Simulation summary

crystal & symmetry & system & observed & functional & cell volume per atom [Å3/atom] \\
\hline
CoNi$_{4}$Si$_{10}$ & Immm, #71 & -1% (100) biaxial strain & - & GGA-PBEsol & 12.7 \\
MnP-type cobalt arsenide & - & - & volume 13.52 Å³/atom (diffraction) & SevenNet-l3i5 (machine-learned potential) & 13.4 \\
Al$_{4}$N$_{2}$PAs & I-42m, #121 & - & - & GGA-PBEsol & 15.2 \\
gold dioxide & Fmmm, #69 & +1.5% (001) biaxial strain & - & LDA & 14.3 \\
AlB$_{3}$N$_{3}$Sb & Imm2, #44 & - & - & rev-vdW-DF2 & 12.8 \\
Zn8S5Se3 & P3m1 & +2% biaxial strain in the (0001) plane & - & PET-MAD-S 1.6 (machine-learned potential) & 21.3 \\
Cu$_{2}$CdSnO$_{4}$ & C2/m, #12 & - & - & PBE+U+D3(BJ) & 14.4 \\
Zn$_{2}$HfSnO$_{6}$ & R3, #146 & pressure: 4 GPa & - & MACE-MPA-0+D3(BJ) (machine-learned potential) & 11.4 \\
Zr$_{3}$Nb$_{3}$C$_{4}$ & P-3m1, #164 & pressure: 5 GPa & - & PET-OMat-S (machine-learned potential) & 14.4 \\
SnPbSe$_{2}$ & R-3m, #166 & - & - & PET-MAD-S 1.6 (machine-learned potential) & 28.6 \\
LaBiAl$_{2}$O$_{6}$ & I-42m, #121 & ε_[100] = +1.5%, uniaxial & - & r²SCAN & 10.9 \\
Pt$_{2}$InSb & Pmn2$_{1}$, #31 & - & - & GGA-PBEsol & 19.2 \\
Pd3Co5Si8 & Cm & +3% uniaxial strain along [100] & - & r²SCAN & 12.8 \\
Au$_{4}$MnO$_{4}$ & I-42m, #121 & ε_[001] = +0.75%, uniaxial & - & MACE-MPA-0 (machine-learned potential) & 15.6 \\
rutile magnesium fluoride & P4$_{2}$/mnm, #136 & ε_[110] = -0.8%, uniaxial & unstrained MgF2 (P42/mnm): volume 10.88 Å³/atom (diffraction) & PET-OMAD-S (machine-learned potential) & 10.9 \\
tetragonal perovskite potassium niobate & - & - & volume 12.98 Å³/atom (diffraction) & PET-OMAD-S (machine-learned potential) & 12.8 \\
ordered Si$_{0.5}$Ge$_{0.5}$ & R-3m, #166 & ε_[0001] = +1%, uniaxial & - & LDA & 21.1 \\
sodium thiophosphate & I-43m, #217 & - & Na3PS4 (P-421c): volume 21.44 Å³/atom (300 K, diffraction) & LDA & 19.7 \\
Zr3BiN & Cmcm & - & - & GGA-PBE & 19.2 \\
Nb$_{6}$AsP$_{5}$ & Imm2, #44 & - & - & MACE-MPA-0 (machine-learned potential) & 15.9 \\
CuInF$_{2}$Cl$_{2}$ & P4mm, #99 & - & - & PBE+D3(BJ) & 16.9 \\
MgSnO$_{2}$ & Pmm2, #25 & - & - & PBE+D3(BJ) & 16.2 \\
Ta$_{3}$Te$_{5}$Se & Cm, #8 & - & - & GGA-PBE & 25.5 \\
germania & I-4m2, #119 & - & GeO2 (P42/mnm): volume 9.26 Å³/atom (diffraction) & GGA-PBE & 17.6 \\
ordered Rb$_{0.5}$K$_{0.5}$Cl & P4/mmm, #123 & ε_[001] = -1.6%, uniaxial & - & PET-OMAD-S (machine-learned potential) & 27.4 \\
TiVO3 & R-3 & +1% biaxial strain in the (11-20) plane & - & GGA-PBE & 10.5 \\
CdZnW2O8 & P2 & -0.8% uniaxial strain along [001] & - & CHGNet 0.3.0 (machine-learned potential) & 12.4 \\
tungsten mononitride & P6$_{3}$mc, #186 & - & WN (P-6m2): volume 10.23 Å³/atom (diffraction) & PET-OMAD-S (machine-learned potential) & 10.0 \\
SnGeTe4 & Cmc21 & +1.5% biaxial strain in the (010) plane & - & rev-vdW-DF2 & 31.3 \\
arsenic selenide & R-3m, #166 & - & As2Se3 (P21/c): volume 25.93 Å³/atom (diffraction) & PBE+D3(BJ) & 22.4 \\
Ta2Nb3C2N3 & Amm2 & +1% biaxial strain in the (001) plane & - & LDA & 10.9 \\
ordered Cd$_{0.5}$Zn$_{0.5}$O & P3m1, #156 & - & - & GGA-PBEsol & 13.9 \\